First-principles data

DFT-HSE06 run on CoPd3 (P4/mmm), +2% biaxial strain in the (001) plane finished: atomic volume = 14.4 A^3/atom
DFT (LDA) run on PbSn3Te4 (Cmmm) finished: atomic volume = 30.9 A^3/atom
rVV10 run on selenium (C2/m) finished: atomic volume = 29.3 A^3/atom [experimental value: Se (P21/c): volume 29.81 Å³/atom (299 K, diffraction)]
PET-OMAD-S (machine-learned potential) run on Zr2NbC2N (P-3m1) finished: atomic volume = 11.8 A^3/atom
r²SCAN+rVV10 run on Sn2BiSbTe5 (R3m) finished: atomic volume = 33.6 A^3/atom
DFT (LDA) run on GaAlN2 (P-4m2), -0.8% biaxial strain in the (001) plane finished: atomic volume = 10.6 A^3/atom
PET-OMAD-S (machine-learned potential) run on Si4C3Ge (P-43m), at 3 GPa finished: atomic volume = 12.4 A^3/atom
DFT-r2SCAN run on ScZr2Al (P4/mmm) finished: atomic volume = 21.6 A^3/atom
PET-OMat-S (machine-learned potential) run on iron disilicide (P4/mmm), -0.8% biaxial strain in the (001) plane finished: atomic volume = 12.4 A^3/atom [experimental value: unstrained FeSi2 (P4/mmm): volume 12.47 Å³/atom (diffraction)]
OFR2 run on Ru5Al (P-6m2) finished: atomic volume = 13.5 A^3/atom
PET-OMat-S (machine-learned potential) run on MoRu4Co (R3), -0.8% biaxial strain in the (0001) plane finished: atomic volume = 13.4 A^3/atom
PET-OMAD-S (machine-learned potential) run on SrPdSb (P63/mmc) finished: atomic volume = 26.6 A^3/atom
AM05 run on HfZr2O (Cmmm) finished: atomic volume = 17.0 A^3/atom
DFT (LDA) run on Sc2AgGa (Fm-3m) finished: atomic volume = 18.3 A^3/atom
r²SCAN+D3(BJ) run on HfTa2Pt2S10 (C2/m), +0.75% biaxial strain in the (100) plane finished: atomic volume = 20.3 A^3/atom
DFT-r2SCAN run on Sc2PSe (P4/mmm) finished: atomic volume = 19.5 A^3/atom
N12 run on Pt4ZnCuAl2 (Cmmm) finished: atomic volume = 13.9 A^3/atom
TM run on Rb2ZnGeTe4 (I-42m) finished: atomic volume = 32.8 A^3/atom
mBEEF run on Sr2GaSi3 (Pmm2) finished: atomic volume = 23.4 A^3/atom
PET-OMAD-S (machine-learned potential) run on Rh3Ag2Sb (P-3m1), -1.2% biaxial strain in the (0001) plane finished: atomic volume = 15.2 A^3/atom
vdW-DF2 run on TaW2MoAs4 (Pmm2) finished: atomic volume = 18.2 A^3/atom
BLYP run on Ta2O5 (C2/m) finished: atomic volume = 18.7 A^3/atom [experimental value: Ta2O5 (Pmmm): volume 12.73 Å³/atom (diffraction)]
rVV10 run on Ge2SSe3 (Cm), -3.6% biaxial strain in the (001) plane finished: atomic volume = 27.0 A^3/atom
DFT-HSE06 run on ScInBiO2 (I4mm), -2.4% biaxial strain in the (001) plane finished: atomic volume = 17.6 A^3/atom